Calculated properties

wurtzite BeS, 16 GPa by PBEsol -> theoretical lowest direct band-gap energy E<sub>dir</sub> 5.016 eV
Ca<sub>2</sub>SeH<sub>2</sub> (space group #139) by r2SCAN-L -> theoretical lowest direct band-gap energy E<sub>dir</sub> 2.520 eV
marcasite-type OsP<sub>2</sub> by BLYP -> theoretical lowest direct band-gap energy E<sub>dir</sub> 1.041 eV
Mg<sub>2</sub>ZnCd<sub>3</sub>Se<sub>3</sub>Te<sub>3</sub> (space group #8) by PBEsol -> theoretical lowest direct band-gap energy E<sub>dir</sub> 0.638 eV
CuHg<sub>2</sub>GaTeS<sub>3</sub> (space group #1) by HSE06 -> theoretical lowest direct band-gap energy E<sub>dir</sub> 0.858 eV
BeCdGe<sub>2</sub>As<sub>4</sub> (space group #82) by PBEsol -> theoretical lowest direct band-gap energy E<sub>dir</sub> 0.350 eV
Na4Li2PSb (space group Amm2) by HSE06 -> theoretical lowest direct band-gap energy E<sub>dir</sub> 1.378 eV
KRbTeSe (space group #156) by N12-SX -> theoretical lowest direct band-gap energy E<sub>dir</sub> 1.918 eV, hole effective mass (harmonic mean over directions) 1.256 m_0
BaZn<sub>2</sub>P<sub>2</sub> (space group #164) by HSE06@PBE -> theoretical lowest direct band-gap energy E<sub>dir</sub> 1.630 eV
HgPbS (space group #156) by HSE06 -> theoretical lowest direct band-gap energy E<sub>dir</sub> 1.240 eV
Rb2HgSe (space group Fm-3m) by HSE06 -> theoretical lowest direct band-gap energy E<sub>dir</sub> 2.664 eV
CsKS (space group #166) by HSE06 -> theoretical lowest direct band-gap energy E<sub>dir</sub> 3.254 eV
Ag<sub>2</sub>AlAsS<sub>4</sub> (space group #1), (001) in-plane biaxial strain of +2.4%, no out-of-plane cell relaxation by HISS (remark: doubtful: the cells may differ in a second way, such as a distortion that only some of them made, so their differences needn't come from the stated change) -> theoretical lowest direct band-gap energy E<sub>dir</sub> 3.289 eV, energy relative to the unstrained structure 0.649 meV per atom, average in-plane stress (tensile positive) 0.479 GPa
Zn4SSe2Te (space group Amm2) by M05-2X -> theoretical lowest direct band-gap energy E<sub>dir</sub> 4.163 eV
ScInN<sub>2</sub> (space group #160), +1.5% strain applied along the [0001] axis by GW (G0W0@HSE06) -> theoretical lowest direct band-gap energy E<sub>dir</sub> 2.410 eV
SnGe<sub>9</sub> (space group #119) by HISS (remark: doubtful) -> theoretical lowest direct band-gap energy E<sub>dir</sub> 0.805 eV [lab value: Ge0.9Sn0.1 (alloy, Fd-3m): smallest direct gap = 0.53 eV (film, 59 nm, 82 K, photovoltage spectroscopy)]